Computed values

Calculations on trigonal ReRu in P3m1, trigonal (-3% equibiaxial strain in (0001)) with DFT-PBEsol yield a calculated energy band gap of 0.00 eV.
Calculations on rhombohedral ZrSi<sub>2</sub>N<sub>4</sub> in R3m, rhombohedral (+1.2% equibiaxial strain in (0001)) with DFT-r2SCAN yield a calculated lowest direct band-gap energy E<sub>dir</sub> of 2.580 eV.
With DFT-PBEsol, we obtain for tetragonal HfSnSi<sub>2</sub>O<sub>8</sub> in I-4m2, tetragonal (-2.4% equibiaxial strain in (001)) an E(ε) − E(0) of 15.47 meV/atom and a mean in-plane stress (negative in compression) of -9.896 GPa.
In experiments on CuNdO2 (R-3m), the volume is 16.99 Å³/atom (diffraction). With DFT-PBE, we obtain for tetragonal CuNdO<sub>2</sub> in I4<sub>1</sub>/amd, tetragonal an average volume per atom of 14.9 Å3/atom.
Calculations on tetragonal Cu<sub>4</sub>TiS<sub>4</sub> in I-42m, tetragonal (-4.5% equibiaxial strain in (001)) with GLLB-SC (remark: doubtful) yield a hole conductivity effective mass (directional harmonic mean) of 1.327 m₀.
With MACE-MPA-0 (machine-learned potential), we obtain for Bi2InGaO6 in P-6m2 (remark: without LO-TO splitting) an ω<sub>max</sub>(Γ) of 594 cm-1.
With r2SCAN+rVV10, we obtain for WMo3Se2Te6 in P3m1 (+1.2% biaxial strain in the (0001) plane) (remark: doubtful: the gap is so narrow that the bands may be inverted) a hole conductivity effective mass (directional harmonic mean) of 1.409 m₀.
Calculations on orthorhombic Ti<sub>6</sub>Co<sub>3</sub>Al<sub>7</sub> in Pmm2, orthorhombic (applied [100]–[010] shear of +1.2%) with EAM (force field) yield an E(ε) − E(0) of 0.403 meV/atom and a shear stress component of 0.674 GPa.
In the lab, KTaO3 (perovskite, Pm-3m) shows a formation enthalpy of -1408 kJ/mol, or -2.919 eV/atom (powder, calorimetry). With DFT-PBEsol, we obtain for rhombohedral KTaO<sub>3</sub> (potassium metatantalate) in R3m, rhombohedral an E<sub>form</sub> of -2.76 eV/atom.
Calculations on hexagonal SnMgTe<sub>2</sub> in P-6m2, hexagonal (at 1 gigapascals) with rev-vdW-DF2 yield an a-axis length of 4.481 angstrom, a lattice parameter c of 17.41 angstrom, a crystal density of 4.369 g/cm³, an average nearest-neighbour interatomic distance of 2.817 angstrom, a min. Mg–1NN distance of 2.680 angstrom and a longest Mg–X distance (X = first-shell neighbor) of 2.912 angstrom.
With GFN1-xTB (tight binding), we obtain for WMoSe4 in P-6m2 (+1.5% biaxial strain in the (0001) plane) an E(ε) − E(0) of 4.767 meV/atom and a mean in-plane stress (negative in compression) of 2.539 GPa.
Calculations on tetragonal ordered Zn<sub>0.5</sub>Hg<sub>0.5</sub>S in P-4m2, tetragonal with DFT-PBEsol yield a lowest Γ-point phonon frequency excluding acoustic modes (imaginary reported as negative) of 39.90 cm-1.
With DFT-r2SCAN, we obtain for monoclinic PdNi<sub>3</sub>SiGe<sub>3</sub> in Pm, monoclinic a density of states within about 0.2 eV of the Fermi energy of 0.287 states/eV per atom.
Calculations on trigonal CoNiPtSi₆ in P3m1 with RPBE yield a density of states within about 0.2 eV of the Fermi energy of 0.199 states/eV per atom.
Calculations on hexagonal IrRhCu<sub>6</sub> in P-6m2, hexagonal (+0.8% equibiaxial strain in (0001)) with PET-OMat-S (machine-learned potential) yield an average volume per atom of 12.7 Å3/atom.
With DFT-PBEsol, we obtain for orthorhombic MnFe<sub>2</sub>Ni<sub>3</sub> in Pmmm, orthorhombic (-0.75% equibiaxial strain in (100)) a density of states within about 0.2 eV of the Fermi energy of 1.083 states/eV per atom, a spin polarization ratio near the Fermi energy of 29.37 %, a largest local spin magnetic moment μ<sub>spin</sub> of 2.389 μ_B, an E(ε) − E(0) of 1.779 meV/atom and a mean in-plane stress (negative in compression) of -3.534 GPa.
With RPBE, we obtain for PdTe2 in P-3m1 a density of states within about 0.2 eV of the Fermi energy of 0.492 states/eV per atom and an avg. Fermi velocity v<sub>F</sub> of 6.107 10⁵ m/s.
Calculations on scheelite-type yttrium vanadate in I4<sub>1</sub>/a, tetragonal with rSCAN (remark: doubtful: it includes the strain energy of another functional's geometry) yield an E<sub>form</sub> of -3.30 eV/atom.
Calculations on a sheet of Sc<sub>2</sub>Ge<sub>2</sub>S<sub>5</sub> with DFT-HSE06 yield a calculated energy band gap of 1.45 eV.
In the lab, Ru2MnSn (Fm-3m) shows an ordered moment of 3.4 μB (for Mn, 15 K, neutron powder diffraction). Calculations on Ru2MnSn in Fm-3m with DFT-r2SCAN (remark: not the ground state) yield a c<sub>12</sub> of 151.7 GPa, a c<sub>44</sub> of 124.7 GPa, a largest local spin magnetic moment μ<sub>spin</sub> of 3.546 μ_B, a ν<sub>H</sub> of 0.283, a polycrystalline longitudinal sound velocity of 5.706 km/s and an aggregate shear-wave velocity V<sub>S</sub> of 3.138 km/s.
Calculations on cubic Li<sub>2</sub>AuAs in Fm-3m, cubic with r2SCAN+D3(BJ) yield an average volume per atom of 14.6 Å3/atom.
With DFT-PBEsol, we obtain for orthorhombic Li<sub>3</sub>FeN<sub>2</sub> (lithium nitridoferrate(III)) in Ibam, orthorhombic an average volume per atom of 8.6 Å3/atom.
Calculations on trigonal ordered In<sub>0.5</sub>Ga<sub>0.5</sub>S<sub>0.25</sub>Se<sub>0.75</sub> in P3m1, trigonal (+2% equibiaxial strain in (0001)) with r2SCAN+D3(BJ) yield an average volume per atom of 26.8 Å3/atom.
Calculations on monoclinic Ge<sub>2</sub>Bi<sub>2</sub>STe<sub>4</sub> in Cm, monoclinic with DFT-r2SCAN yield an average volume per atom of 33.0 Å3/atom.